At the r²SCAN level, a sulfur substitutional on oxygen (site 7 of 9) in Y2Sc4O9 in Cm (11.1% S substitution) shows a lattice constant a of 14.43 Å, a lattice constant b of 3.358 Å, a lattice constant c of 8.456 Å, a mean distance from the doped site to its 4 nearest neighbours of 2.590 Å and a change in volume per atom of 10.98 %.
According to HSE06+D3, Ca2CdI6 in C2/m has a lattice constant a of 16.27 Å, a lattice constant b of 4.424 Å, a lattice constant c of 10.51 Å, a density of 4.334 g/cm³, a mean distance to the nearest neighbour of 3.071 Å and a β of the conventional cell of 104.8 °.
According to r2SCAN+D3(BJ), TaSnSSe3 in P3m1 has a lattice constant a of 3.632 Å and a lattice constant c of 12.30 Å.
At the r²SCAN level, LaPtGe3 in I4mm shows a lattice constant a of 4.533 Å, a lattice constant c of 9.883 Å, a density of 9.025 g/cm³, a mean distance to the nearest neighbour of 2.639 Å and a shortest distance between two atoms of 2.464 Å.
At the r²SCAN level, MgTi2Pt2 in P4/mbm shows a lattice constant a of 7.417 Å and a lattice constant c of 3.065 Å.
At the r²SCAN level, a cobalt substitutional on ruthenium in Ba3Ru2NiO9 in P-3m1 (1 out of 4) (remark: not the ground state) shows a lattice constant a of 5.652 Å, a lattice constant c of 6.934 Å, a mean distance from the doped site to its 6 nearest neighbours of 1.997 Å and a change in volume per atom of -1.339 %.
According to GGA-PBEsol, a silicon substitutional on bismuth in indium monobismuthide (InBi) in P4/nmm (6.25% Si substitution) has a lattice constant a of 4.841 Å, a lattice constant c of 4.918 Å, a mean distance from the doped site to its 4 nearest neighbours of 2.857 Å and a change in volume per atom of -1.308 %.
According to r²SCAN, a lithium substitutional on iridium in IrAl3 in P63/mmc (25% Li substitution) has a lattice constant a of 4.285 Å, a lattice constant c of 7.775 Å, a mean distance from the doped site to its 11 nearest neighbours of 2.677 Å and a change in volume per atom of 1.063 %.
According to GGA-PBEsol, Fe substituting for Cu in YZrCu4Si4 in P4/mmm (25% Fe) has a lattice constant a of 3.819 Å, a lattice constant c of 9.918 Å, a mean distance from the doped site to its 4 nearest neighbours of 2.290 Å and a change in volume per atom of -1.021 %.
At the r²SCAN level, Ca2CrSbO6 in P21/c shows a lattice constant a of 5.402 Å, a lattice constant b of 5.515 Å, a lattice constant c of 9.380 Å, a density of 5.072 g/cm³, a mean distance to the nearest neighbour of 2.051 Å and a β of the conventional cell of 124.9 °.
According to r²SCAN, Sn substituting for Ga in BaAu2GaGe in Cmme (1 in 6) has a lattice constant a of 6.568 Å, a lattice constant b of 6.536 Å, a lattice constant c of 10.70 Å, a mean distance from the doped site to its 4 nearest neighbours of 2.768 Å and a change in volume per atom of 1.233 %.
According to GGA-PBEsol, Cr substituting for Mn in MnPt3 in P63/mmc (25% Cr) has a lattice constant a of 5.462 Å, a lattice constant c of 4.489 Å, a mean distance from the doped site to its 12 nearest neighbours of 2.728 Å and a change in volume per atom of -0.598 %.
At the r²SCAN level, a palladium substitutional on tin in stannic sulfide (SnS2) in I41/amd (1 out of 8) shows a lattice constant a of 7.341 Å, a lattice constant c of 10.35 Å, a mean distance from the doped site to its 6 nearest neighbours of 2.412 Å and a change in volume per atom of -1.914 %.
According to HSE, CaMg2S3 in P-3m1 has a lattice constant a of 3.792 Å, a lattice constant c of 9.296 Å, a density of 2.652 g/cm³, a mean distance to the nearest neighbour of 2.654 Å and a shortest distance between two atoms of 2.624 Å.
According to r²SCAN, PtCuAl6 in Pmmm (remark: doubtful: the k-mesh, or the interpolation on it, may be too coarse) has a lattice constant a of 2.777 Å and a lattice constant b of 5.621 Å.
According to r2SCAN+D3(BJ), titanium trisulphide (TiS3) in P21/m has a lattice constant a of 4.977 Å, a lattice constant b of 3.399 Å, a lattice constant c of 8.780 Å and a β of the conventional cell of 97.32 °. When TiS3 (P21/m) is measured, a = 4.948, b = 3.379, c = 8.748 Å (single crystal, single-crystal X-ray diffraction, on the paper's own axes).